{"compound": "2H-tungsten diselenide", "system": "-2.4% biaxial strain in the (0001) plane", "measured": "unstrained WSe2 (P63/mmc): volume 20.15 Å³/atom (diffraction)", "method": "PBE+D3(BJ)", "volume per atom [Å3/atom]": 19.0}